Computed values

Within DFT (PBEsol), Ge2ZrTiO6 in P4/mmm (at 6 GPa) is found to have a V/N of 12.2 Å³ per atom. Experimentally, Ba2Fe2OS2F2 (I4/mmm) has a volume of 18.03 Å³/atom (diffraction). Ba2Fe2OS2F2 in I4/mmm was studied in PET-OMat-S (machine-learned potential), where its V/N equals 19.0 Å³ per atom. Experiment gives ZnPtF6 (R-3) a volume of 12.37 Å³/atom (diffraction). ZnPtF6 in R-3 was studied in PET-OMAD-S (machine-learned potential), where its V/N equals 12.5 Å³ per atom. As measured, Se (P3121) has a volume of 26.10 Å³/atom (diffraction). Se in P3121 was studied in r2SCAN+D4 (remark: doubtful: it relaxed to a cell whose proportions differ from the given one's by over 8%), where its V/N equals 27.4 Å³ per atom.